Computed values

| Compound | Theory | a-axis lattice constant [Å] | Lattice parameter b [Å] | Cell length c [Å] | Volumetric mass density [g cm⁻³] | Mean NN distance [Å] | Distance from hydrogen to the closest atom in its first coordination shell [Å] | experiment |
|---|---|---|---|---|---|---|---|---|
| alpha-PbO2-type MgH2 | HSE06 | 4.471 | 5.396 | 4.892 | 1.481 | 1.903 | 1.903 | a = 4.521, b = 5.438, c = 4.934 Å (295 K, powder diffraction, on the paper's own axes); MgH2 (P42/mnm): density = 1.45 g/cm³ |